Formula, Space group, System, Method, Remark, Result, experiment
CuInPd2, "P4/mmm, tetragonal", "neutral Cu on the Pd site, 32-atom supercell", r2SCAN+SOC, -, density of states within about 0.4 eV of the Fermi energy 0.262 states/eV per atom, -
α-zirconium chloronitride, -, "freestanding sheet, 3 ML", rVV10, -, calculated minimum direct band gap 1.879 eV, "bulk ZrNCl (R-3m): smallest direct gap 3.4 eV (at an unstated temperature, by optical absorption)"
HfS3Se3Zr2, -, "neutral missing Zr atom (site 2 of 2) in a sheet, 27-atom cell, chemical potentials of the pure elements", DFT-r2SCAN, -, E_form 6.98 eV, -
Ga3LaNi, "I-4m2, tetragonal", "(100) surface, film thickness 6.3 Å", DFT-PBEsol, -, surface energy σ 1.20 J m⁻², -
LaMg2Pt, "Cmcm, orthorhombic", "(010) surface, film thickness 5.2 Å", rev-vdW-DF2, doubtful: it includes the strain energy of another functional's geometry, surface energy σ 0.94 J m⁻², -
BaNi2Si, -, "(100)-oriented slab, around 10 Å in thickness", DFT-PBEsol, -, length of lattice vector a 5.948 Å; b-axis lattice constant 6.451 Å; mean nearest-neighbour (NN) spacing 2.470 Å; vertical height h between the lowest and highest atoms 8.949 Å, -
AuCu8, -, "(101)-oriented slab, around 10 Å thick, {311} surface in the parent cubic setting, substitutional Mn on the outermost Cu sites", DFT-HSE06, -, calculated bandgap 0.00 eV, -
Ag5Au6Ge, "Immm, orthorhombic", "(001) surface, film thickness 18.3 Å", DFT-r2SCAN, -, mean nearest-neighbour (NN) spacing 2.850 Å; vertical distance between the film's topmost and bottommost nuclei 16.72 Å; minimum interatomic distance 2.693 Å, -
GeNiTa, "Pnma, orthorhombic", "(001) surface, film thickness 3.6 Å", DFT-HSE06, -, density of states within about 0.2 eV of the Fermi energy 0.499 states/eV per atom, -
Cu2PrSi2, "I4/mmm, tetragonal", -, DFT-PBEsol, -, magnetization M 0.40 μB per atom, -
As4Hf3Ni4, "P1, triclinic", "Si at the As position (site 1 of 4), on 1 of 12 sublattice sites", DFT-PBEsol, -, density of states within about 0.4 eV of the Fermi energy 0.380 states/eV per atom, -
Cu11Sb3, "Pm, monoclinic", "neutral missing Sb atom (site 2 of 3), in the copper-rich limit, using a cell of 28 atoms", DFT-r2SCAN, -, E_form 1.78 eV, -
ScAgSe2, P212121, "(001) surface, 6.5 Å film", HSE12s, -, electron affinity 3.95 eV, -
AuBi6Pd, "R-3, rhombohedral", "(11-20) surface, film thickness 3.5 Å", r2SCAN+SOC, doubtful, density of states within about 0.2 eV of the Fermi energy 0.496 states/eV per atom, -
FLa2NSe, "C2/m, monoclinic", "(110) surface, film thickness 11.4 Å", HISS, -, ionization potential (IP) 5.38 eV, -
Ag2La3Pt7, "C2/m, monoclinic", "neutral missing La atom (20-fold site), 36-atom supercell", rev-vdW-DF2, -, density of states within about 0.4 eV of the Fermi energy 0.561 states/eV per atom, -